Calculated properties

Formula  Symmetry  Case  Method  Remark  Result  observed
BaLaTi₂C₅  No. 123  -  DFT-r2SCAN  -  density 5.019 g/cm³; mean distance to the nearest neighbour 2.240 Å; lattice constant a 4.132 Å; lattice constant c 8.371 Å; mean distance from the C site to its 2 nearest neighbours 2.089 Å  -
SrPdSn₃  No. 107  -  AM05  -  density of states within about 0.2 eV of the Fermi level 0.344 states/eV per atom  -
La₂S₂Te  No. 164  -  DFT-PBEsol  -  computed band gap 1.76 eV  -
AgCo3Al4  P4/mmm  -  PET-OMat-S (machine-learned potential)  -  lowest optical phonon at the zone centre (negative if imaginary) 65.54 cm⁻¹  -
La₂CoAlO₆  No. 148  -  DFT-HSE06  -  computed smallest direct gap 4.006 eV  -
Mg₂CdZn₂Se₅  No. 119  uniaxial [100] strain of +3.6%  DFT-PBEsol  -  volume 25.3 Å³ per atom  -
Ir₃Se₄  No. 166  -  r2SCAN+rVV10  -  formation energy -0.11 eV per atom  -
CaMg₂Ge₂  No. 139  -  DFT-PBEsol  -  density 3.549 g/cm³; mean distance to the nearest neighbour 2.752 Å; lattice constant a 4.377 Å; lattice constant c 11.43 Å; mean distance from the Ca site to its 16 nearest neighbours 3.468 Å  -
ordered MgSe₀.₅S₀.₅  No. 115  uniaxial [100] strain of -2%  DD-r2SCANH  -  computed band gap 4.65 eV  -
IrRuNi₄Al₆  No. 107  -  DFT-PBEsol  without LO-TO splitting  highest zone-center phonon frequency 392 cm⁻¹  -
In4SnSe4  Pa-3  -  DFT-HSE06  -  formation energy -0.57 eV per atom  -
Mg₄CdHgSe₆  No. 1  -  DFT-PBEsol  -  volume 26.9 Å³ per atom  -
RbKHgSb  P63mc  -  WC  doubtful: it includes the strain energy of another functional's geometry  formation energy -0.32 eV per atom  -
AuSbSn  No. 166  -  BEEF-vdW  -  density of states within about 0.2 eV of the Fermi level 0.422 states/eV per atom  -
Li₂RhGa  No. 216  biaxially strained by +2.4% in the (001) plane  N12  doubtful: the differences between the cells may be largely numerical noise or rounding; without LO-TO splitting  highest zone-center phonon frequency 488 cm⁻¹  -
bcc W  -  -  PBEsol+SOC  -  volume 15.6 Å³ per atom  volume 15.85 Å³/atom (diffraction)
WTaCo3Ir  R3m  -  MACE-MPA-0 (machine-learned potential)  -  volume 13.2 Å³ per atom  -
Hf₂Zr₂O  No. 123  -  SevenNet-0 (machine-learned potential)  -  formation energy -1.06 eV per atom  -
V₂Cr₃  No. 139  biaxially strained by -2% in the (001) plane  r2SCAN-L  -  density of states within about 0.2 eV of the Fermi level 0.665 states/eV per atom; energy relative to the unstrained cell 15.44 meV/atom; mean in-plane stress, positive in tension -10.27 GPa  -
MnCo₅Ga₂  No. 139  -  DFT (LDA)  -  net magnetic moment 1.07 μB per atom  -
β-KrF₂  No. 136  -  r2SCAN+D3(BJ)  doubtful  mean electron effective mass 1.19 electron masses  -
RuCu₂Al₃  No. 164  -  DFT-r2SCAN  -  elastic constant C33 309.4 GPa; elastic constant C44 55.80 GPa; Poisson's ratio (Hill average) 0.304; longitudinal speed of sound in a polycrystal 6.287 km/s; transverse speed of sound in a polycrystal 3.334 km/s; elastic Debye temperature 471.5 K  -
Ba2Sc2O5  P21/c  -  SevenNet-l3i5 (machine-learned potential)  -  shear modulus (Hill average) 14.23 GPa; Young's modulus (Hill average) 39.54 GPa; Poisson's ratio (Hill average) 0.389; longitudinal speed of sound in a polycrystal 4.637 km/s; transverse speed of sound in a polycrystal 1.977 km/s; elastic Debye temperature 235.6 K  -
La4Pd3Rh  P-1  +2% biaxial strain in the (001) plane  WC  -  density of states within about 0.4 eV of the Fermi level 0.717 states/eV per atom  -
TaPd₃  No. 59  in the unit cell of TaNi₃  r2SCAN+rVV10  -  computed band gap 0.00 eV  -
BaPdGa  No. 14  -  rev-vdW-DF2  -  density of states within about 0.4 eV of the Fermi level 0.634 states/eV per atom  -
SrCoZn₃  No. 221  under 15 GPa pressure  MACE-MPA-0 (machine-learned potential)  -  volume 17.4 Å³ per atom  -
MgCu₄P₂  No. 136  -  MACE-MPA-0 (machine-learned potential)  -  shear modulus (Hill average) 33.23 GPa; Young's modulus (Hill average) 90.08 GPa; elastic constant C11 150.8 GPa; elastic constant C12 81.08 GPa; elastic constant C13 83.36 GPa; elastic constant C33 138.7 GPa  -
Rb₂PdH₆  No. 225  -  SOGGA  -  formation energy -0.26 eV per atom  -
ordered Sn₀.₅Si₃.₅C  No. 8  -  MACE-MPA-0 (machine-learned potential)  -  volume 17.3 Å³ per atom  -
MnGa₄  No. 229  biaxially strained by +2% in the (110) plane  DFT-HSE06  not the ground state  net magnetic moment 0.19 μB per atom  -
Sr₂Cd₃GaSn₄  No. 115  -  LDA+SOC  -  computed band gap 0.00 eV  -